Calculated properties

1. Ag (#229): r2SCAN average electron speed at the Fermi level 14.44 10⁵ m/s, isotropically averaged Drude plasma energy 9.382 eV, orientationally averaged ρλ figure of merit 8.345 10⁻¹⁶ Ω m², ΔE vs. FCC 33.73 meV atom⁻¹ [experiment: Ag (Fm-3m): plasma energy 9.1 eV (Drude, interband term separate)]
2. RbYS2 (#166), on the lattice of KYS2: PBEsol mean distance to the closest neighbouring atom 2.833 angstrom, average distance from the Rb site to its 6 nearest neighbors 3.181 angstrom
3. zinc-blende InP (F-43m), +1.5% biaxial strain in the (111) plane, other dimensions held: Vashishta (force field) strain energy E_s 5.732 meV atom⁻¹, mean in-plane stress (negative in compression) 2.331 GPa
4. α-Sn, at 1.5 GPa: r²SCAN+rVV10 V/N 33.9 A^3/atom [experiment: Sn (Fd-3m) at ambient pressure: volume 34.19 Å³/atom (diffraction)]
5. Li8SeO3 (#221): PET-OMAD-S+D3(BJ) (machine-learned potential) Voigt–Reuss–Hill shear modulus 44.17 GPa, polycrystalline Young's modulus (Hill) 108.4 GPa, ω_max(Γ) of the simulation cell 764.4 1/cm, Poisson's ratio (Hill) 0.227, longitudinal sound velocity v_l (polycrystalline) 6.923 km/s, transverse sound velocity v_t of the polycrystalline aggregate 4.112 km/s
6. CuAu-ordered Ga0.5Al0.5N: GLLB-SC calculated E_g^dir 4.528 eV
7. LaAgSb2 (#129): LDA V/N 24.8 A^3/atom
8. Sr2SO (#123): PET-OMAD-S+D3(BJ) (machine-learned potential) V/N 21.6 A^3/atom